Simulation summary

1. ordered CuS0.5Se0.5 in P3m1, [11-20] axis strained uniaxially by -1.5%: DFT-LDA calculated band gap 0.00 eV
2. 3C-SiC, (110) in-plane biaxial strain of +2.25%: HSE06@PBE calculated band gap 2.10 eV; vs expt.: unstrained SiC (3C, F-43m): band gap = 2.3 eV (indirect)
3. Ni3AgCu2In2 in Pmm2: DFT (PBE) calculated band gap 0.00 eV
4. CdBe3SeTe3 in Pmm2: r2SCAN meta-GGA calculated band gap 2.46 eV
5. ordered InP0.5As0.25Sb0.25 in Cm: SCAN calculated band gap 0.00 eV
6. BaScO2I in Cmcm: r2SCAN+D3(BJ) calculated band gap 3.55 eV
7. ordered Cd0.25Zn0.75O in P3m1: HSE03 calculated band gap 1.45 eV; vs expt.: Cd0.25Zn0.75O (alloy, P63mc): band gap = 2.46 eV (film, near-band-edge luminescence)
8. CuInO2 in P4mm, at 8 GPa: r2SCAN+D4 calculated band gap 0.00 eV
9. Cs2TlInF6 in Fm-3m: DFT (PBE) calculated band gap 3.89 eV
10. InB3N2As2 in R3m, P = 12 GPa: GFN1-xTB (tight binding) calculated band gap 0.00 eV
11. 1T-CrTe2 in P-3m1: rev-vdW-DF2 calculated band gap 0.00 eV
12. Sc2O3 in R-3c, on the lattice of In2O3: DFT (PBEsol) calculated band gap 3.82 eV; vs expt.: unstrained Sc2O3 (Ia-3): band gap = 5.7 eV
13. rutile GeO2, ε_biax = +1% in the (001) plane, all other strains zero: HSE06 hybrid DFT calculated band gap 2.96 eV; vs expt.: unstrained GeO2 (rutile, P42/mnm): band gap = 4.68 eV (10 K, optical absorption)
14. Cs2RbPb3I9 in P-3m1: SCAN calculated band gap 1.61 eV
15. Ge2Si3 in Cm, -1% biaxial strain in the (010) plane: DFT-LDA calculated band gap 0.28 eV
16. ScAuH2F2 in R3m, at 1.5 GPa: DFT-LDA calculated band gap 0.00 eV
17. KLaZrNbO6 in F-43m, P = 2.5 GPa: r2SCAN+rVV10 calculated band gap 0.00 eV
18. Cd2SeTe in P3m1, +1.6% biaxial strain in the (0001) plane, other dimensions held: PBE+D3 calculated band gap 0.18 eV
19. ordered TiW0.5Mo0.5Si2 in Pmm2, (001) in-plane biaxial strain of -1.5%: DFT (PBEsol) calculated band gap 0.00 eV
20. ordered Zr0.5Ti0.5Ge in Pmmn, P = 3 GPa: DFT (PBEsol) calculated band gap 0.00 eV
21. WSSe in P-6m2, -1% biaxial strain in the (0001) plane: SCAN calculated band gap 1.04 eV; vs expt.: WSSe (P3m1): optical gap = 1.89 eV (film, 1 layer, 4 K, reflectance contrast and photoluminescence)
22. In2AlN3 in P-3m1, P = 2 GPa: HSE06@PBE calculated band gap 1.96 eV
23. ordered CdSn0.5Si0.5N2 in Pc: HSE06@PBE calculated band gap 1.62 eV
24. SnSi2CGe2 in P3m1, -1% biaxial strain in the (0001) plane: DFT-LDA calculated band gap 0.00 eV
25. NaCl-type AgI: GLLB-SC calculated band gap 1.29 eV; vs expt.: AgI (phase not stated): band gap = 2.8 eV (298 K)
26. ordered Al0.25In0.75N in Cm: HSE06 hybrid DFT calculated band gap 1.43 eV
27. NaLaSn2O6 in Fm-3m: r2SCAN meta-GGA calculated band gap 2.50 eV
28. MgCd5Se3Te3 in P3m1, [0001] axis strained uniaxially by +0.5%: DFT (PBEsol) calculated band gap 0.28 eV
29. ordered In0.4Ga0.2Al0.4As in Imm2: mBJ calculated band gap 1.43 eV
30. CuC2N2S2 in P-1, (010) in-plane biaxial strain of +2%: PBE+D3(BJ) calculated band gap 0.00 eV; vs expt.: unstrained CuC2N2S2 (triclinic chain structure, P-1): band gap = 1.3 eV (powder, diffuse reflectance)
31. Cs2PbGeI6 in Fm-3m, +1% biaxial strain in the (001) plane: HSE06@PBE calculated band gap 1.21 eV
32. HfTiSe4, sheet, +0.75% biaxial strain in its plane: DFT (PBE) (remark: doubtful: the gap is so narrow that the bands may be crossed or inverted) calculated band gap 0.02 eV